Relaxed structures from a DFT study of Fe on Sr's site in SrTiO3 (Pm-3m)

They can include metastable forms and reference structures, such as a clean host or a free molecule. Learned potentials proposed many of the starting structures, and made any amorphous part.

A periodic cell (1 Fe, 36 O, 11 Sr and 12 Ti atoms, charge +1, net moment 5 μB), relaxed in DD-RSH-CAM with forces of up to 0.21 eV/Å left:
60
Lattice="3.9067 7.8133 3.9067 3.9067 3.9067 -7.8133 -3.9067 7.8133 -3.9067" pbc="T T T"
O 1.536 11.694 -9.928
Ti 1.939 9.767 -9.75
Ti 2.041 13.772 -9.673
O -1.839 9.804 -7.877
O 2.365 5.717 -7.847
Sr -0.014 7.849 -7.812
O 1.834 9.801 -7.848
O 2.088 13.647 -7.847
Sr 0.006 11.731 -7.726
Fe 3.908 4.624 -7.097
O 2.348 3.883 -6.035
O 1.814 7.784 -5.921
O 3.868 9.68 -5.945
Ti -1.984 9.766 -5.87
O 1.998 11.701 -5.876
O 5.752 11.683 -5.928
O 1.844 15.593 -5.878
O 3.901 17.293 -5.945
Ti 1.856 5.952 -5.769
Ti 1.983 9.816 -5.828
Ti 5.915 9.837 -5.796
Ti 2.024 13.695 -5.785
O 3.898 5.988 -5.728
O -0.081 9.844 -5.722
O 3.925 13.728 -5.727
O 1.816 5.81 -3.951
O -2.372 9.604 -3.953
O 5.762 9.675 -3.959
O 1.868 13.634 -3.953
Sr -0.017 3.905 -3.873
Sr -0.07 7.837 -3.887
Sr 3.924 7.843 -3.859
O 2.027 9.743 -3.944
Sr 3.958 11.71 -3.912
Sr 0.041 11.764 -3.906
O 3.869 5.77 -2.052
O -0.075 9.618 -2.122
O 3.967 13.508 -2.125
O 2.078 15.577 -2.059
O 2.048 7.801 -1.989
Ti 2.03 9.802 -1.954
Ti 5.984 9.757 -1.971
O -1.863 11.681 -2.029
O 1.84 11.674 -2.007
O 0.002 13.69 -1.967
O -1.837 3.864 -1.932
O 1.816 3.881 -1.932
Ti 1.987 5.889 -1.896
O -0.079 6.027 -1.893
O 3.914 9.893 -1.909
Ti 1.893 13.718 -1.901
O 2.069 13.584 -0.062
Sr 0.02 3.993 0.017
O 1.982 5.859 -0.043
Sr 0.06 7.818 0.039
Sr 3.942 7.801 -0.024
O 1.821 9.757 -0.046
Sr 0.079 11.724 0.015
O 3.895 9.68 1.643
Ti 2.068 9.749 1.945

A periodic cell (1 Fe, 36 O, 11 Sr and 12 Ti atoms, net moment 4 μB), relaxed in DD-RSH-CAM with forces of up to 0.10 eV/Å left:
60
Lattice="3.9067 7.8133 3.9067 3.9067 3.9067 -7.8133 -3.9067 7.8133 -3.9067" pbc="T T T"
O 0.036 9.701 -9.65
Sr -0.023 11.712 -7.854
Sr 3.885 7.864 -7.833
O 2.069 9.683 -7.803
O 1.815 13.725 -7.841
O 3.94 5.713 -6.191
O 0.052 9.745 -5.961
O 3.932 13.631 -5.985
Ti 1.926 9.803 -5.929
O 1.961 11.709 -5.933
Ti 1.889 13.691 -5.884
Ti 5.79 13.749 -5.915
O 0.048 5.842 -5.753
Ti 1.88 5.919 -5.822
O 2.039 7.795 -5.765
Ti -1.984 9.741 -5.835
O 3.957 9.823 -5.785
Ti 5.84 9.788 -5.793
O 0.022 13.669 -5.765
O 1.979 15.59 -5.769
O 6.022 11.696 -5.546
O 1.879 2.045 -3.898
O 2.105 5.752 -3.946
O -1.964 5.876 -3.907
Sr -0.019 7.821 -3.907
Sr 3.892 7.846 -3.88
O 5.915 9.543 -3.898
O -1.708 9.712 -3.916
O 1.906 9.836 -3.89
Sr -0.007 11.72 -3.921
Sr 3.847 11.747 -3.908
Fe 7.222 12.306 -3.919
O 2.054 13.58 -3.901
O 5.726 13.799 -3.909
Sr 3.866 15.642 -3.925
O 5.921 11.681 -2.153
O 2.024 15.603 -2.063
O 0.05 5.841 -2.033
Ti -2.021 5.931 -2.039
O 1.982 7.8 -2.047
Ti -1.98 9.772 -2.028
Ti 1.936 9.771 -2.002
O 3.944 9.758 -2.02
Ti 5.85 9.789 -1.982
O 0.032 13.578 -2.047
Ti 1.875 13.695 -1.955
O 1.983 3.905 -1.86
Ti 1.918 5.856 -1.912
O -1.864 7.78 -1.863
O 2.004 11.691 -1.857
O 0.036 9.768 -1.834
O 0.057 1.908 -1.742
O 1.905 5.987 0.021
Sr -0.038 7.82 -0.045
Sr 3.909 7.815 0.01
O 2.092 9.621 0.044
Sr -0.03 11.725 -0.04
Sr 3.886 11.731 -0.006
O 1.92 3.868 1.862
O 2.001 11.687 1.855

A periodic cell (1 Fe, 36 O, 11 Sr and 12 Ti atoms, charge -1, net moment 3 μB), relaxed in DD-RSH-CAM with forces of up to 0.15 eV/Å left:
60
Lattice="3.9067 7.8133 3.9067 3.9067 3.9067 -7.8133 -3.9067 7.8133 -3.9067" pbc="T T T"
O 2.026 11.691 -9.657
O 0.042 9.681 -9.638
Sr -0.003 11.682 -7.853
O 2.075 9.687 -7.81
O 1.764 13.745 -7.838
O 3.941 5.726 -6.215
O 0.045 9.772 -5.978
O 3.933 13.645 -6.039
Ti 1.907 5.88 -5.858
Ti 1.947 9.75 -5.914
O 1.96 11.742 -5.942
Ti 1.886 13.665 -5.889
Ti 5.786 13.765 -5.911
Ti -1.976 9.747 -5.84
O 3.949 9.848 -5.758
Ti 5.869 9.797 -5.846
O 0 5.823 -5.733
O 2.043 7.894 -5.732
O 0.016 13.672 -5.706
O 1.974 15.577 -5.737
O 6.026 11.688 -5.543
O 5.7 13.828 -3.995
O 1.863 2.068 -3.882
O -1.988 5.918 -3.896
Sr -0.004 7.807 -3.932
Sr 3.901 7.863 -3.89
O 5.925 9.504 -3.898
O -1.677 9.685 -3.906
O 1.873 9.88 -3.867
Sr -0.002 11.716 -3.928
Sr 3.847 11.732 -3.913
Fe 7.184 12.307 -3.928
O 2.075 13.563 -3.891
Sr 3.859 15.64 -3.917
O 2.127 5.74 -3.831
O 5.941 11.621 -2.193
O 0.03 13.567 -2.052
O 2.022 15.606 -2.079
Ti 1.932 5.848 -1.987
Ti -2.009 5.933 -2.031
O 0.04 5.851 -2.028
O 1.967 7.813 -2.039
Ti -1.974 9.772 -2.035
Ti 1.937 9.766 -1.98
O 3.939 9.756 -2.035
Ti 5.858 9.769 -2.015
Ti 1.917 13.693 -1.951
O 1.968 3.9 -1.805
O 0.026 9.767 -1.797
O 1.985 11.691 -1.819
O 0.062 1.905 -1.728
Sr -0.014 3.966 -0.035
Sr -0.033 7.801 -0.042
Sr 3.915 7.808 0.006
O 2.121 9.608 0.035
Sr -0.023 11.737 -0.046
Sr 3.879 11.721 -0.022
O 1.886 6.008 0.07
O 1.906 3.861 1.839
O 2.011 11.697 1.807

A periodic cell (1 Fe, 36 O, 11 Sr and 12 Ti atoms, charge -2), relaxed in DD-RSH-CAM:
60
Lattice="3.9067 7.8133 3.9067 3.9067 3.9067 -7.8133 -3.9067 7.8133 -3.9067" pbc="T T T"
O 0.005 9.724 -9.686
Sr 0.023 11.729 -7.902
O 1.934 9.777 -7.79
O 1.931 13.664 -7.793
Sr 3.884 15.649 -7.825
Ti 1.991 5.844 -5.901
O -0.018 9.737 -5.869
Ti 5.822 9.712 -5.859
Ti -1.903 9.808 -5.866
Ti 1.954 9.756 -5.882
O 3.923 9.803 -5.858
O 3.913 13.637 -5.851
Ti 1.944 13.655 -5.893
O 1.965 15.613 -5.865
O 1.916 3.908 -5.804
O -0.024 5.889 -5.834
O 3.926 5.906 -5.8
O 1.995 7.83 -5.846
O 1.948 11.722 -5.845
Ti 5.811 13.722 -5.847
O -2.028 7.82 -5.745
O -1.86 5.768 -3.867
O 1.907 5.869 -3.889
Sr -0.019 7.802 -3.919
Sr 3.905 7.793 -3.94
O 5.749 9.704 -3.879
O 1.912 9.776 -3.895
O -1.835 9.867 -3.871
Sr 0.019 11.726 -3.923
Sr 3.971 11.701 -3.91
O 1.915 13.703 -3.871
O 5.737 13.749 -3.875
Sr 3.906 15.638 -3.935
O 1.933 3.898 -1.976
Ti -1.98 5.887 -1.996
Ti 1.927 5.856 -1.981
O 1.957 7.814 -1.965
Ti -1.97 9.727 -2.007
Ti 1.938 9.763 -1.966
Ti 5.888 9.8 -2.007
O 1.936 11.732 -1.971
O -1.924 3.889 -1.94
O 0.013 5.85 -1.858
O 3.891 5.858 -1.946
O -1.881 7.816 -1.929
O 0.017 9.777 -1.853
O 3.882 9.768 -1.93
O -1.914 11.743 -1.94
Ti 2.016 13.627 -1.943
O 0 1.892 -1.773
O 0.003 13.739 -1.791
Sr 3.92 7.819 -0.286
Sr -0.013 3.875 -0.019
O 1.993 5.867 0.036
Sr -0.01 7.807 -0.037
O 5.799 9.732 0.044
O 1.988 9.762 0.044
Sr 3.919 11.706 -0.03
O 2.045 7.815 2.036
Fe 3.909 7.81 2.572

A periodic cell (1 Fe, 36 O, 11 Sr and 12 Ti atoms, charge -2, net moment 4 μB), relaxed in DD-RSH-CAM with forces of up to 0.17 eV/Å left:
60
Lattice="3.9067 7.8133 3.9067 3.9067 3.9067 -7.8133 -3.9067 7.8133 -3.9067" pbc="T T T"
O 1.969 7.803 -9.719
O 0.007 9.707 -9.698
Sr 0.012 11.731 -7.895
Sr 3.869 7.776 -7.845
O 1.963 9.806 -7.814
O 1.975 13.684 -7.785
Ti 1.98 5.847 -5.902
O 1.995 7.892 -5.874
Ti 1.965 9.743 -5.868
Ti -1.91 9.807 -5.9
O -0.016 9.755 -5.899
O 3.944 9.82 -5.891
O 1.949 11.752 -5.858
O -0.006 13.656 -5.871
Ti 1.928 13.669 -5.906
Ti 5.805 13.718 -5.864
O 4.011 5.91 -5.8
O 5.911 11.716 -5.759
O 3.907 13.651 -5.845
O 1.948 15.593 -5.847
O -2.022 7.841 -5.719
O 1.948 9.797 -3.989
O 1.933 5.843 -3.885
Sr -0.013 7.823 -3.928
Sr 3.897 7.805 -3.934
O 5.802 9.707 -3.882
O -1.847 9.849 -3.876
Sr 0.038 11.71 -3.93
Sr 3.943 11.708 -3.936
O 1.916 13.721 -3.877
O 5.803 13.698 -3.902
Sr 3.912 15.631 -3.944
O 1.913 17.51 -3.854
O -1.9 5.809 -3.847
O 1.933 3.877 -1.967
Ti -1.997 5.89 -1.997
Ti 1.916 5.877 -2.003
Ti -1.975 9.731 -2.024
Ti 1.938 9.765 -1.951
Ti 5.864 9.808 -2.025
O 1.918 11.801 -1.95
Ti 2.007 13.636 -1.972
O 0.01 5.812 -1.912
O 1.933 7.719 -1.943
O -1.881 7.808 -1.912
O 3.912 9.714 -1.948
O -0.001 9.77 -1.891
O 5.804 11.621 -1.865
O -1.899 11.757 -1.926
O 3.83 13.723 -1.936
O 0.007 1.921 -1.822
O -0.013 13.757 -1.837
Sr 3.911 7.813 -0.162
O 2.001 5.837 0.027
Sr -0.028 7.814 -0.036
Sr -0.03 11.747 -0.032
Sr 3.902 11.707 -0.03
O 1.992 9.757 0.107
Ti 1.933 5.81 1.906
Fe 3.892 7.83 2.882

A periodic cell (1 Fe, 36 O, 11 Sr and 12 Ti atoms, charge -2, net moment 2 μB), relaxed in DD-RSH-CAM with forces of up to 0.19 eV/Å left:
60
Lattice="3.9067 7.8133 3.9067 3.9067 3.9067 -7.8133 -3.9067 7.8133 -3.9067" pbc="T T T"
Fe 0.625 11.695 -11.092
O -0.064 10.023 -9.858
Ti 1.979 9.748 -9.735
O 1.891 13.826 -7.851
Sr -0.032 7.825 -7.794
O 1.896 9.639 -7.771
Sr 0.01 11.714 -7.749
O 3.912 5.523 -5.999
O 5.677 7.761 -6.036
O 1.833 11.74 -5.982
Ti 1.968 5.824 -5.892
Ti -1.97 9.726 -5.859
Ti 1.981 9.737 -5.865
O 3.89 9.894 -5.883
O 3.873 13.552 -5.937
O -0.049 6.02 -5.819
O -0.022 9.64 -5.814
Ti 1.968 13.697 -5.827
O 2.082 15.62 -5.76
O 2.106 7.865 -5.723
O -2.062 6.177 -3.963
O 5.783 9.583 -3.951
Sr 3.909 11.739 -3.954
O 5.768 13.855 -4.027
O 1.988 2.078 -3.925
Sr 0.043 3.892 -3.928
Sr 0.055 7.836 -3.909
Sr 3.889 7.833 -3.868
O -2.042 9.474 -3.944
O 1.961 9.914 -3.892
Sr 0.035 11.749 -3.933
O 1.986 13.543 -3.928
O 2.019 5.704 -3.842
O 1.853 15.626 -2.23
O -0.021 2.101 -2.056
O 1.817 7.819 -2.068
O 5.554 11.635 -2.062
O 0.059 5.702 -1.986
Ti 1.936 5.841 -1.968
Ti 5.876 9.845 -1.995
O -0.028 9.934 -2.005
O -0.033 13.505 -2.03
O 3.922 5.971 -1.921
O 3.868 9.6 -1.942
Ti -1.902 9.82 -1.902
Ti 1.989 9.785 -1.937
Ti 1.953 13.733 -1.935
O 2.075 3.857 -1.792
O -1.754 7.847 -1.787
O 2.068 11.752 -1.808
O 1.905 9.64 -0.059
Sr 0.008 3.899 -0.021
O 1.939 5.956 -0.002
Sr 0.043 7.807 0.035
Sr 3.877 7.823 -0.012
Sr -0.006 11.762 -0.009
O 1.798 11.7 1.728
Ti 1.99 5.934 1.961
O 2.002 7.799 1.977
Ti 1.972 9.796 1.972

A periodic cell (36 O, 12 Sr and 12 Ti atoms), relaxed in DD-RSH-CAM with forces of up to 0.11 eV/Å left:
60
Lattice="3.9067 7.8133 3.9067 3.9067 3.9067 -7.8133 -3.9067 7.8133 -3.9067" pbc="T T T"
O 1.952 7.822 -9.754
O 0.003 9.78 -9.763
O 1.955 5.859 -7.796
O -1.954 9.763 -7.802
O 1.958 9.78 -7.814
Sr 0.007 11.715 -7.829
O 1.96 13.673 -7.805
Ti 1.964 5.842 -5.89
O -0.003 5.872 -5.857
O 3.905 5.859 -5.853
O 1.96 7.824 -5.863
Ti 1.96 9.747 -5.877
Ti -1.944 9.781 -5.893
O 0.001 9.764 -5.861
O 3.907 9.777 -5.859
O 1.952 11.731 -5.851
O 0.007 13.681 -5.86
Ti 1.953 13.663 -5.891
O 3.912 13.676 -5.856
O 1.962 15.638 -5.86
O 1.946 3.918 -5.843
O -1.962 7.816 -5.844
O 5.856 7.82 -5.843
O -1.95 5.856 -3.897
O 1.955 5.873 -3.897
Sr -0.007 7.813 -3.931
Sr 3.914 7.811 -3.928
O -1.95 9.779 -3.891
O 1.957 9.764 -3.907
O 5.861 9.783 -3.891
Sr 0.003 11.724 -3.936
Sr 3.909 11.716 -3.939
O 1.953 13.687 -3.897
Sr 3.911 15.621 -3.932
O 1.962 3.904 -1.956
Ti -1.958 5.851 -1.973
O 0.009 5.857 -1.95
Ti 1.948 5.879 -1.986
O -1.943 7.822 -1.956
Ti -1.951 9.758 -1.987
O 0.007 9.775 -1.954
Ti 1.954 9.778 -1.974
O 3.908 9.765 -1.953
Ti 5.86 9.759 -1.988
O 1.961 11.72 -1.957
Ti 1.966 13.681 -1.981
O -0.001 1.962 -1.947
O 1.953 7.81 -1.943
O -0.005 13.671 -1.946
Sr 0.003 3.904 -0.029
O 1.961 5.857 0.012
Sr -0.008 7.808 -0.018
Sr 3.917 7.815 -0.022
O 1.957 9.778 0.006
Sr 0.001 11.72 -0.024
Sr 3.91 11.724 -0.019
Sr 0.012 15.62 -0.036
Ti 1.961 5.849 1.916
Ti 1.957 9.757 1.926
O 1.961 7.823 1.955

A periodic cell (1 Fe, 36 O, 11 Sr and 12 Ti atoms, charge +2, net moment 4 μB), relaxed in HSE06 with forces of up to 0.22 eV/Å left:
60
Lattice="3.9067 7.8133 3.9067 3.9067 3.9067 -7.8133 -3.9067 7.8133 -3.9067" pbc="T T T"
O 1.548 11.783 -10.088
Ti 2.043 13.784 -9.657
O 1.826 9.875 -7.884
O 2.318 5.741 -7.833
Sr 0.017 7.832 -7.828
Sr 3.915 7.908 -7.779
O -1.821 9.812 -7.845
O 2.058 13.613 -7.842
Sr 0.008 11.756 -7.73
Fe 3.775 4.624 -7.099
O 2.291 3.89 -6.016
O 3.862 9.686 -5.954
Ti -1.924 9.763 -5.986
O 3.902 17.34 -5.965
O 1.803 7.798 -5.93
O 2.003 11.709 -5.851
O 5.74 11.695 -5.911
O 1.853 15.607 -5.873
Ti 1.831 5.968 -5.757
Ti 1.993 9.831 -5.824
Ti 2.043 13.689 -5.779
O 3.867 5.986 -5.719
O -0.065 9.841 -5.715
O 3.919 13.744 -5.729
O 5.752 9.673 -3.95
Sr 0.015 3.886 -3.899
O 1.799 5.8 -3.929
Sr -0.028 7.843 -3.884
Sr 3.923 7.839 -3.861
O -2.349 9.488 -3.862
O 2.038 9.727 -3.937
Sr 3.959 11.714 -3.904
Sr 0.047 11.77 -3.915
O 1.859 13.648 -3.948
O -0.072 9.629 -2.1
O -1.887 11.692 -2.051
O 3.937 13.512 -2.118
O 2.091 15.574 -2.053
Ti -1.922 5.751 -1.959
O 3.855 5.764 -2.045
O 2.044 7.791 -1.981
Ti 5.987 9.737 -2.041
Ti 2.037 9.822 -1.957
O 1.84 11.665 -2.006
O 1.815 3.83 -1.853
O -1.825 3.892 -1.913
Ti 1.995 5.915 -1.889
O -0.075 6.025 -1.891
O 3.918 9.888 -1.892
O -0.009 13.695 -1.949
Ti 1.908 13.737 -1.894
O 2.088 13.557 -0.06
O 1.986 5.877 -0.019
Sr 0.054 7.816 0.028
Sr 3.951 7.796 -0.041
O 1.835 9.769 -0.021
Sr 0.081 11.713 -0.006
O 3.901 9.66 1.692
Ti 2.084 9.691 1.923
Ti 2.025 5.917 1.988

A periodic cell (1 Fe, 36 O, 11 Sr and 12 Ti atoms, charge -2, net moment 2 μB), relaxed in HSE06 with forces of up to 0.11 eV/Å left:
60
Lattice="3.9067 7.8133 3.9067 3.9067 3.9067 -7.8133 -3.9067 7.8133 -3.9067" pbc="T T T"
Ti 1.899 9.799 -9.81
O 1.967 7.803 -9.708
O 0.008 9.705 -9.693
Sr 0.006 11.732 -7.896
O 1.965 9.803 -7.808
Sr 3.869 11.72 -7.845
O 1.973 13.68 -7.792
Sr 3.874 15.651 -7.843
Ti 1.99 5.847 -5.91
O 1.997 7.866 -5.872
O -0.016 9.744 -5.893
Ti 1.962 9.735 -5.862
Ti -1.91 9.81 -5.909
O 3.94 9.819 -5.881
O 1.945 11.748 -5.852
Ti 1.923 13.67 -5.913
Ti 5.805 13.718 -5.879
O 1.959 15.6 -5.852
O -0.052 5.906 -5.838
O 3.987 5.902 -5.799
O 5.919 11.714 -5.772
O 3.912 13.647 -5.841
O -2.026 7.835 -5.708
O 1.951 9.778 -3.972
O -1.89 5.792 -3.85
O 1.934 5.857 -3.894
Sr -0.022 7.82 -3.92
Sr 3.897 7.809 -3.926
O 5.796 9.717 -3.88
O -1.843 9.863 -3.876
Sr 0.041 11.71 -3.931
Sr 3.94 11.714 -3.933
O 1.918 13.732 -3.882
O 5.798 13.692 -3.892
Sr 3.909 15.628 -3.935
O 1.907 17.505 -3.862
O 1.94 3.879 -1.977
O 3.901 5.846 -1.963
Ti 1.91 5.888 -2.002
Ti -1.99 9.729 -2.032
Ti 1.931 9.766 -1.951
Ti 5.865 9.821 -2.032
O 1.926 11.779 -1.962
Ti 2.019 13.627 -1.974
O 0.016 5.819 -1.898
O 1.938 7.745 -1.945
O -1.876 7.807 -1.918
O 3.9 9.732 -1.942
O 0.008 9.769 -1.889
O 5.801 11.649 -1.858
O -1.902 11.751 -1.916
O 0.005 1.914 -1.821
O -0.006 13.749 -1.827
Sr 3.917 7.818 -0.17
Sr -0.036 3.872 -0.037
O 2.013 5.835 0.031
Sr 3.903 11.719 -0.018
O 1.993 9.764 0.085
Ti 1.926 5.805 1.903
Fe 3.892 7.826 2.854

A periodic cell (1 Fe, 36 O, 11 Sr and 12 Ti atoms, charge +1, net moment 5 μB), relaxed in HSE06 with forces of up to 0.16 eV/Å left:
60
Lattice="3.9067 7.8133 3.9067 3.9067 3.9067 -7.8133 -3.9067 7.8133 -3.9067" pbc="T T T"
O 0.042 9.671 -9.617
O 2.024 11.687 -9.648
Sr 0.013 11.693 -7.871
Fe 3.2 4.616 -7.817
O 1.826 5.988 -7.808
O 2.086 9.658 -7.792
O 1.79 13.748 -7.819
O 3.942 5.723 -6.263
O 0.04 9.751 -5.979
O 3.944 13.631 -6.012
Ti -1.95 9.781 -5.865
Ti 1.925 9.82 -5.934
O 1.971 11.7 -5.943
Ti 1.879 13.7 -5.907
Ti 1.879 5.942 -5.767
O 3.957 9.817 -5.755
Ti 5.835 9.767 -5.834
O 0.072 5.797 -5.732
O 2.032 7.781 -5.724
O 0.023 13.64 -5.73
O 1.972 15.594 -5.72
O 6.022 11.692 -5.431
O 1.832 2.095 -3.858
O 2.135 5.682 -3.934
O -1.967 5.884 -3.894
Sr -0.03 7.824 -3.908
Sr 3.901 7.854 -3.887
O 5.936 9.478 -3.887
O -1.637 9.7 -3.886
O 1.882 9.843 -3.882
Sr 0.003 11.738 -3.924
Sr 3.833 11.746 -3.91
O 2.077 13.559 -3.885
Sr 3.868 15.636 -3.926
O 6.041 11.696 -2.328
O 2.009 7.777 -2.075
Ti -1.955 9.768 -2.069
Ti 5.853 9.756 -2.056
O 0.037 13.589 -2.052
O 2.055 15.593 -2.073
Ti -2.028 5.936 -2.043
O 0.064 5.857 -2.038
Ti 1.933 9.8 -2.012
O 3.972 9.798 -2.037
Ti 1.871 13.731 -1.962
Ti 1.923 5.888 -1.919
O 1.943 3.883 -1.802
O 0.049 9.748 -1.776
O 1.993 11.668 -1.828
O 0.051 1.794 -1.539
Sr -0.046 7.815 -0.053
Sr -0.013 11.732 -0.062
Sr -0.009 3.972 -0.025
Sr 3.947 7.801 0.004
Sr 3.87 11.747 -0.015
O 1.894 6.034 0.053
O 2.162 9.571 0.059
O 1.931 3.875 1.85
O 2.044 11.665 1.841
Ti 1.871 9.841 1.85

A periodic cell (1 Fe, 36 O, 11 Sr and 12 Ti atoms, charge +2, net moment 4 μB), relaxed in DD-RSH-CAM:
60
Lattice="3.9067 7.8133 3.9067 3.9067 3.9067 -7.8133 -3.9067 7.8133 -3.9067" pbc="T T T"
O 1.555 11.804 -10.087
Ti 2.04 13.771 -9.638
O -1.826 9.81 -7.859
O 1.832 9.857 -7.875
O 2.334 5.729 -7.835
Sr 0.019 7.831 -7.832
Sr 3.9 7.925 -7.784
O 2.054 13.616 -7.826
Sr 0.025 11.754 -7.734
Fe 3.78 4.613 -7.075
O 2.295 3.883 -6.019
Ti -1.923 9.765 -6.019
O 3.903 17.339 -5.966
O 1.805 7.8 -5.921
O 3.854 9.693 -5.942
O 1.994 11.711 -5.854
O 5.755 11.687 -5.914
O 1.858 15.603 -5.872
Ti 1.993 9.832 -5.823
Ti 2.051 13.687 -5.775
Ti 1.834 5.979 -5.745
O 3.857 5.981 -5.71
O -0.069 9.836 -5.737
O 3.92 13.728 -5.729
O 5.761 9.67 -3.954
O 1.795 5.8 -3.924
Sr -0.046 7.847 -3.872
Sr 3.919 7.843 -3.862
O -2.345 9.55 -3.864
O 2.017 9.733 -3.931
Sr 3.965 11.714 -3.906
Sr 0.054 11.771 -3.919
O 1.869 13.652 -3.942
O -0.071 9.638 -2.079
Ti 5.992 9.728 -2.052
O 3.939 13.523 -2.114
Ti -1.93 5.766 -1.963
O 3.849 5.769 -2.037
O 2.032 7.791 -1.977
Ti 2.041 9.822 -1.961
O -1.898 11.686 -2.042
O 1.852 11.667 -2.002
O -0.009 13.68 -1.961
O 2.076 15.581 -2.042
O 1.815 3.826 -1.858
O -1.837 3.89 -1.918
Ti 1.996 5.917 -1.893
O -0.081 6.021 -1.896
O 3.919 9.876 -1.909
Ti 1.913 13.734 -1.902
O 2.074 13.56 -0.061
O 1.973 5.87 -0.019
Sr 0.071 7.808 0.037
Sr 3.947 7.789 -0.047
O 1.845 9.762 -0.022
Sr 0.095 11.708 -0.007
Sr 3.903 11.706 0.005
O 3.904 9.663 1.678
Ti 2.096 9.689 1.917
Ti 2.034 5.91 1.983

A periodic cell (1 Fe, 36 O, 11 Sr and 12 Ti atoms, charge -2, net moment 4 μB), relaxed in DD-RSH-CAM:
60
Lattice="3.9067 7.8133 3.9067 3.9067 3.9067 -7.8133 -3.9067 7.8133 -3.9067" pbc="T T T"
O 1.97 7.811 -9.696
O 0.018 9.712 -9.671
Sr -0.01 11.712 -7.883
Sr 3.864 7.787 -7.843
O 2.01 9.82 -7.799
O 1.977 13.65 -7.791
Ti 1.977 5.846 -5.902
O 2.008 7.899 -5.858
Ti 1.926 9.75 -5.914
Ti 5.822 9.71 -5.896
Ti -1.946 9.777 -5.882
O 0.079 9.796 -5.89
Ti 1.94 13.67 -5.927
O 3.907 13.667 -5.862
Ti 5.816 13.723 -5.861
O 1.969 15.59 -5.857
O 4.005 5.914 -5.806
O 3.951 9.808 -5.842
O 5.899 11.719 -5.787
O 1.984 11.754 -5.807
O -2.016 7.739 -5.689
Sr 0.017 11.717 -3.954
O 1.952 5.925 -3.878
Sr -0.021 7.806 -3.944
Sr 3.896 7.821 -3.938
O 5.819 9.724 -3.865
O 1.954 9.773 -3.878
O -1.842 9.865 -3.866
Sr 3.948 11.702 -3.948
O 1.936 13.699 -3.862
O 5.756 13.705 -3.903
Sr 3.89 15.629 -3.947
O 1.906 17.481 -3.891
O 1.955 3.987 -1.978
Ti 1.915 5.832 -2.007
Ti -1.994 5.889 -2.02
O 3.918 5.881 -1.955
Ti -1.997 9.721 -2.031
Ti 1.926 9.752 -1.992
Ti 5.874 9.815 -1.999
Ti 2.006 13.632 -1.988
O 0.01 5.872 -1.933
O -1.889 7.81 -1.938
O 1.949 7.829 -1.907
O 3.888 9.739 -1.941
O 0.033 9.76 -1.901
O -1.902 11.747 -1.914
O 1.916 11.711 -1.948
O -0.019 13.72 -1.854
O 3.831 13.67 -1.907
O -0.069 1.915 -1.819
O 5.811 11.633 -1.83
Sr 3.911 7.817 -0.2
O 1.981 5.864 0.033
Sr -0.01 7.81 -0.043
O 1.98 9.791 0.045
Sr -0.029 11.742 -0.043
Sr 3.896 11.691 -0.037
O 1.984 13.558 0.062
Fe 3.892 7.816 2.82

A periodic cell (1 Fe, 36 O, 11 Sr and 12 Ti atoms, charge +1, net moment 5 μB), relaxed in DD-RSH-CAM with forces of up to 0.13 eV/Å left:
60
Lattice="3.9067 7.8133 3.9067 3.9067 3.9067 -7.8133 -3.9067 7.8133 -3.9067" pbc="T T T"
O 2.023 11.684 -9.665
O 0.04 9.674 -9.632
Sr 0.009 11.695 -7.868
Fe 3.202 4.621 -7.817
O 1.828 5.983 -7.808
O 2.07 9.672 -7.789
O 1.798 13.734 -7.82
O 3.94 5.718 -6.266
O 0.04 9.752 -5.966
O 3.94 13.634 -6.003
Ti -1.941 9.775 -5.854
Ti 1.933 9.819 -5.924
O 1.965 11.7 -5.932
Ti 1.881 13.694 -5.901
Ti 1.873 5.948 -5.774
O 3.955 9.815 -5.771
Ti 5.843 9.765 -5.829
O 0.067 5.801 -5.742
O 2.026 7.782 -5.735
O 0.02 13.645 -5.744
O 1.968 15.594 -5.736
O 6.021 11.689 -5.434
O 2.12 5.696 -3.941
O -1.96 5.872 -3.895
Sr -0.03 7.827 -3.903
Sr 3.903 7.851 -3.885
O 5.925 9.484 -3.886
O -1.647 9.708 -3.882
O 1.894 9.835 -3.882
Sr 0.005 11.736 -3.922
Sr 3.827 11.747 -3.909
O 2.061 13.574 -3.89
Sr 3.864 15.644 -3.923
O 1.84 2.081 -3.849
O 6.038 11.693 -2.333
O 2.004 7.78 -2.062
Ti -1.951 9.766 -2.061
Ti 5.862 9.753 -2.056
O 2.049 15.592 -2.061
Ti -2.019 5.93 -2.037
O 0.063 5.858 -2.026
Ti 1.944 9.791 -2.009
O 3.971 9.795 -2.029
O 0.035 13.589 -2.042
Ti 1.873 13.726 -1.953
Ti 1.929 5.88 -1.916
O 1.942 3.889 -1.813
O 0.048 9.746 -1.795
O 1.99 11.668 -1.844
O 0.048 1.794 -1.537
Sr -0.051 7.814 -0.059
Sr -0.017 11.729 -0.069
Sr -0.009 3.979 -0.027
Sr 3.945 7.808 0.003
Sr 3.868 11.747 -0.013
O 1.904 6.02 0.052
O 2.146 9.588 0.063
O 2.034 11.666 1.849
O 1.928 3.874 1.857
Ti 1.865 9.846 1.858
